Computed values

- Sc₆Rh₅ (I4/mmm): DFT (r2SCAN) E_form -0.96 eV per atom
- AlB2-type TaB2 (P6/mmm), no spin: DFT (r2SCAN) E_form -0.68 eV per atom; vs experimental value: TaB2 (P6/mmm): formation enthalpy -188.7 kJ/mol (298 K, fluorine bomb calorimetry)
- HfTaSi (I4/mmm): DFT (r2SCAN) E_form -0.70 eV per atom
- ordered Hf₀.₂₅Zr₀.₇₅ (P6₃/mmc): DFT (r2SCAN) E_form 0.01 eV per atom
- tetradymite Bi₂Te₂S: vdW-DF3-opt2 E_form -0.30 eV per atom
- HfCd₈Sn₄Ge₃P₁₆ (I4̄): r²SCANh E_form -0.22 eV per atom
- NbSeS (R3m): r²SCAN+rVV10 E_form -1.11 eV per atom
- Ta11RuSi24 (C2): DFT (r2SCAN) E_form -0.44 eV per atom
- defect chalcopyrite CdIn₂Te₄: DFT (r2SCAN) E_form -0.51 eV per atom
- Cu₈GeSe₆ (Pmn2₁): hybrid DFT (HSE06) E_form -0.26 eV per atom; vs experimental value: Cu8GeSe6 (P63cm): formation enthalpy -321.4 kJ/mol (EMF with Cu4RbCl3I2 solid electrolyte)
- ZrNb(PO4)3 (R3c): hybrid DFT (HSE06) E_form -2.72 eV per atom
- ordered Hg₀.₇₅Zn₀.₂₅Te (I4̄2m): DFT (r2SCAN) E_form -0.29 eV per atom
- CrMo7F48 (Immm): HSE06+D3 E_form -2.37 eV per atom
- Bi₃ScSe₆ (P2₁/m): r²SCAN+rVV10 E_form -0.74 eV per atom
- PaOBr3 (C2/m): r²SCAN+rVV10 E_form -2.27 eV per atom
- Cu₂₀GeO₁₂(AsO₄)₇ (P1): r²SCAN+U E_form -1.08 eV per atom